DFT results

Ti5RuFe4 in P4/mmm
functional: HSE06 hybrid DFT
N(E) within ~0.2 eV of EF: 0.114 states/eV per atom

V6Ga2C in I4/mmm, -0.75% biaxial strain in the (100) plane
functional: r2SCAN meta-GGA
remark: doubtful: the cells may differ in a second way, such as a distortion that only some of them made, so their differences needn't come from the stated change
out-of-plane strain normal to (100): 1.763 %

K2CaPbI6 in Fm-3m
functional: DSH
computed bandgap energy: 4.8 eV

Na3Ag3Zn2NiO6 in P31m
functional: MN15-L
magnetic moment per atom: 0.2 Bohr magnetons per atom

In4Al3Sb2As5 in R3m, -2.4% biaxial strain in (10-10), no Poisson relaxation
functional: r2SCAN meta-GGA
computed bandgap energy: 0.0 eV

BaGeAs2O8 in C2/m, +1.6% biaxial strain in (001), no Poisson relaxation
functional: v2-sregTM
computed bandgap energy: 3.2 eV

Ta3Pb in I-42m, -4.5% biaxial strain in the (110) plane, other dimensions held
functional: r2SCAN meta-GGA
N(E) within ~0.4 eV of EF: 0.598 states/eV per atom
energy relative to the unstrained structure: 98.62 meV atom⁻¹
avg. in-plane stress (+ = tension): -18.58 GPa

C16H8F6O6S2 in P-1
functional: r²SCAN+D4
average volume per atom: 11 A^3/atom
observed: volume = 11.34 Å³/atom (100 K, diffraction)

Ba2Nb3O8 in C2/m
functional: DFT (PBEsol)
E_f: -2.8 eV/atom

InVO4-V, +2.4% (001) biaxial strain
functional: GLLB-SC
computed bandgap energy: 3.1 eV

BaAgPb6 in P4/mmm
functional: DFT (PBEsol)
elastic tensor component C33: 62.49 GPa
elastic tensor component C44: 3.01 GPa
VRH Poisson's ratio: 0.421
vL (polycrystal): 2.291 km s⁻¹
polycrystalline transverse sound velocity: 0.848 km s⁻¹
Debye temperature ΘD from the average sound velocity: 89.84 K

Mg2GaAl2 in P2/m
functional: DFT-LDA
N(E) within ~0.2 eV of EF: 0.365 states/eV per atom

BaCuGe2 in R-3m
functional: MACE-MPA-0 (machine-learned potential)
elastic tensor component C44: 28.37 GPa
VRH Poisson's ratio: 0.324
vL (polycrystal): 3.537 km s⁻¹
polycrystalline transverse sound velocity: 1.806 km s⁻¹
Debye temperature ΘD from the average sound velocity: 210.0 K

Ti2O in P42/mnm, on the lattice of Zr2O
functional: r2SCAN meta-GGA
remark: doubtful
mean nearest-neighbour distance: 2.116 Å

ScCu3O6 in Cmmm
functional: optB88-vdW
computed bandgap energy: 0.0 eV

CHCl3 in P6_3, under 8 GPa
functional: HSE06+D3
electron effective mass: 0.98 m0

Ca2LaInS4 in P2/m, -1.2% (001) biaxial strain
functional: r2SCAN meta-GGA
average volume per atom: 25 A^3/atom

BaSrCa2Zn4Sn4 in C2/m
functional: DFT-LDA
remark: doubtful: it relaxed to a cell whose proportions differ from the given one's by over 8%
E_f: -0.5 eV/atom

CaBi2HfO6 in R3, at 8 GPa
functional: HSE06 hybrid DFT
a-axis length: 5.810 Å
c-axis length: 14.15 Å
mass density: 8.818 g/cm3
mean nearest-neighbour distance: 2.124 Å
average distance from the Hf site to its 6 nearest neighbors: 2.069 Å

Nb4Ga3 in P6/mmm, uniaxially strained by +1% along [1-100]
functional: HSE06 hybrid DFT
N(E) within ~0.2 eV of EF: 0.468 states/eV per atom

KTlI2 in R-3m, under 6 GPa
functional: GLLB-SC
hole eff. mass (directional harmonic avg.): 0.640 m0

In2Al6P5As3 in P3m1
functional: r2SCAN meta-GGA
computed bandgap energy: 1.2 eV

Pb4S3Se in Pmm2
functional: DSH
computed bandgap energy: 1.4 eV

MnPtCoGe in F-43m
functional: HSE06 hybrid DFT
E_f: -0.6 eV/atom

CO2 in Pbcn, -1.5% biaxial strain in the (100) plane
functional: HSE06+D3
lowest zone-centre optic mode frequency (negative when imaginary): 26.77 1/cm

TaRh4Al5 in P4/mmm
functional: r2SCAN meta-GGA
N(E) within ~0.2 eV of EF: 0.283 states/eV per atom

Cu2Cd2PSb in R3m
functional: PET-OMat-S (machine-learned potential)
average volume per atom: 22 A^3/atom

CaWMnP2 in I-4m2, -1% uniaxial strain along [100]
functional: DFT (PBEsol)
average volume per atom: 16 A^3/atom

C4Cl4S3 in P-1
functional: rVV10
hole eff. mass (directional harmonic avg.): 3.362 m0

KBaAs in F-43m
functional: DFT (PBEsol)
remark: doubtful
average high-frequency dielectric constant: 6.320
static refractive index n(0) averaged over directions: 2.514

Sc2Re2BC2 in P1
functional: HSE03
average volume per atom: 13 A^3/atom

MnNi6Zn in P4/mmm
functional: SevenNet-l3i5 (machine-learned potential)
remark: without LO-TO splitting
highest phonon wavenumber at q = 0 (without LO–TO splitting): 273 1/cm